r2SCAN+SOC predicts that the (110) face of YAuCuIn in F4̄3m, no. 216 (7.1 Å film) has a calculated band gap of 0.00 eV. HSE03 gives TaCo₂Al₅ in I4/mmm, no. 139 a calculated band gap of 0.00 eV. r2SCAN-L gives PdAg₅ in Cmmm, no. 65 a calculated band gap of 0.00 eV. HSE06 predicts that the (101̄1) face of La₂Pd₆Zn in P3̄m1, no. 164 (7.6 Å film) has a calculated band gap of 0.00 eV. LDA gives ZnO in Cm a calculated band gap of 0.92 eV. Experiment gives ZnO (P63mc) a band gap of 3.37 eV (powder, 10 K, photoluminescence). r2SCAN gives Hf₄NbMoC₄N₂ in C2, no. 5 a calculated band gap of 0.00 eV. r2SCAN gives the (100) face of BaPd₂Au₄ in I4/mmm, no. 139 (10.5 Å film) a calculated band gap of 0.00 eV. rSCAN gives La₄NiPdN₄ in Cmmm, no. 65 a calculated band gap of 0.00 eV. r2SCAN+D3(BJ)-ATM gives ZrPtZn in P6̄2m, no. 189 a calculated band gap of 0.00 eV. AM05 predicts that Pb₂CN₂Br₂ in C2/m, no. 12 has a calculated band gap of 2.32 eV. HSE06 predicts that AuNiSb in F4̄3m, no. 216 has a calculated band gap of 0.00 eV. LDA predicts that V₄AlB₅ in Amm2, no. 38 has a calculated band gap of 0.00 eV. HSEsol predicts that Cr₂Pd₂C in R3̄m, no. 166 has a calculated band gap of 0.00 eV. optB88-vdW gives the (100) face of BaAuIn₂Ge in I4mm, no. 107 (4.7 Å film) a calculated band gap of 0.00 eV. HSE06 gives Ca₂OPo in P4/nmm, no. 129 a calculated band gap of 2.55 eV. HISS gives the (100) surface of Mg4Rh3Cu in I4/mmm (8.7 Å film) a calculated band gap of 0.00 eV. GW (G0W0@r2SCAN) gives the (001) face of Al₂V₂O₇ in C2/c, no. 15 (4.8 Å film) a calculated band gap of 3.25 eV. sX-LDA gives Ca2Ag3AuGe2S8 in P2 a calculated band gap of 1.44 eV. rVV10 gives an ultrathin sheet of SnGeBi₄Te₈ in P2/m, no. 10 (2 layers) a calculated band gap of 0.56 eV. r2SCAN+D3(BJ) gives InAlNSb in P3m1, no. 156 a calculated band gap of 0.00 eV. HSE06 predicts that the (010) face of KCaBrI₂ in P2₁/m, no. 11 (6.9 Å film) has a calculated band gap of 4.45 eV. PBEsol predicts that a (100) slab of TiCo₂Al₂ (about 11 Å thick, with Cu for the outermost Al) has a calculated band gap of 0.00 eV. HISS gives the (112̄0) face of ScInN₂ in P3m1, no. 156 (5.3 Å film) a calculated band gap of 2.31 eV. WC gives Ba₃Nb₂SnO₉ in P3̄m1, no. 164 a calculated band gap of 0.00 eV. DD-RSH-CAM predicts that Sr₂MgS₂Br₂ in I4/mmm, no. 139 has a calculated band gap of 4.32 eV. r2SCAN gives the (11-20) surface of La3BiS2 in P-3m1 (8.6 Å film) a calculated band gap of 0.00 eV. HSE06 gives Pb2HfRuO6 in I4/m a calculated band gap of 0.00 eV. HSE06 predicts that Co₄Pt₃Mn₂ in C2/m, no. 12 has a calculated band gap of 0.00 eV. HISS+SOC predicts that the (100) face of CsGaH₄ in Pnma, no. 62 (4.9 Å film) (remark: doubtful: the cells may differ in a second way, such as a distortion that only some of them made, so their differences needn't come from the stated change) has a calculated band gap of 6.44 eV. HSE06 predicts that the (010) face of titanium monoaluminide in Pmma, no. 51 (5.8 Å film) has a calculated band gap of 0.00 eV. In experiments on bulk TiAl (P4/mmm), the band gap is 0 eV (metallic, no gap). PBEsol gives Zn₂WCu₁₂ in C2/m, no. 12 a calculated band gap of 0.00 eV. SOGGA11 gives Zr5Se3S in Cm a calculated band gap of 0.00 eV.